crystal; symmetry; system; functional; atomic volume [Å3/atom]; experimental value
ordered Ba0.5Sr0.5Sn2; P2/m, #10; -; r2SCAN; 35; -
ScPt2Ni; I4/mmm; -; PBEsol; 15; -
Lu5CSe4; I4/m; -; r2SCAN; 21; -
Mg4O8SiSn; P3m1, #156; +2% [1-100] uniaxial strain; PBEsol; 11; -
B3BaLiN6Pb3; R-3m, #166; -; PBEsol; 15; -
ordered InSb0.5As0.5; P-4m2, #115; +1% [110] uniaxial strain; LDA; 31; -
BCrO4; I-4, #82; -; WC; 12; -
C2CuN3; Pnma, #62; (001) biaxial strain, ε = -2%; r2SCAN; 13; -
Sc2FeAl4Si2; I4/mmm; -; vdW-DF-cx; 16; -
Co6Cu; C2/m, #12; -; r2SCAN; 11; -
scheelite-type O4ScV; I4_1/a, #88; (001) biaxial strain, ε = +0.5%; SevenNet-l3i5 (machine-learned potential); 11; unstrained O4ScV (I41/amd): volume 11.72 Å³/atom (diffraction)
CsF3Mg; Pm-3m, #221; P4/mbm symmetry prior to optimization; PBEsol; 15; -